Calculated properties

## LaCu2Zn2 in #139, Co_Cu, 1 of 10 replaced
HISS results
density of states within about 0.4 eV of the Fermi level: 0.479 states/eV per atom

## RuPb8 in #189
HSE results
density of states within about 0.4 eV of the Fermi level: 0.425 states/eV per atom

## Na2Li2ZrSO3 in #8
HSE results
density: 3.167 g/cm³
mean distance to the nearest neighbour: 2.088 Å
lattice constant a: 11.28 Å
lattice constant b: 3.319 Å
lattice constant c: 8.092 Å
β of the conventional cell: 126.9 °

## InGa4Al (100) surface in #12, 6.8 Å thick
GGA-PBEsol results
density of states within about 0.2 eV of the Fermi level: 0.397 states/eV per atom

## Sc2Fe2CSn2 (010) surface in #12, 5.1 Å thick
HSE results
calculated band gap: 0.00 eV

## PdSn6Bi2 in #157, Pb_Bi, 1 of 6 replaced
GGA-PBEsol results
density of states within about 0.4 eV of the Fermi level: 0.445 states/eV per atom

## ZrMo2N3 in #193, V_Mo⁰, 36-atom simulation cell, with respect to the elemental phases
GGA-PBEsol results
formation energy: 1.42 eV

## La2Rh2Ga (110) surface in #64, 7.6 Å thick
r²SCAN results
density of states within about 0.2 eV of the Fermi level: 0.796 states/eV per atom

## Hf2S in P63/mmc
HSEsol results
density of states within about 0.4 eV of the Fermi level: 0.317 states/eV per atom

## Ba2BiTaO6 in C2/m, Al substituting for Bi, 1 in 4
r²SCAN+D3(BJ)-ATM results
calculated widest gap near the Fermi level: 3.244 eV
calculated gap between filled and empty levels: 3.244 eV
experimental value: Ba2BiTaO6 (R-3): band gap = 3.2 eV (film, 40 nm, optical absorption)

## Co3Al4 in #166
GGA-PBEsol results
volume: 12.6 Å³/atom

## α-Y2NCl3
r²SCAN results
formation energy: -2.47 eV/atom

## Ti2IrRh9 in #123, V_Ir⁰, 48-atom host supercell
r²SCAN+SOC results
density of states within about 0.4 eV of the Fermi level: 0.870 states/eV per atom

## TaCo2Al in #225, Li_Al, 1 of 8 replaced
GAM results
remark: doubtful: it includes the strain energy of another functional's geometry
substitution energy: 2.84 eV

## Mg2Cd4S5Se in #8
r²SCAN results
lattice constant a: 15.25 Å
lattice constant b: 4.152 Å
lattice constant c: 9.821 Å

## ScIn4N5, (100) film, roughly 7 Å in thickness, a {310} face of the cubic parent, outermost indium substituted with aluminum
GGA-PBEsol results
electron affinity: 4.70 eV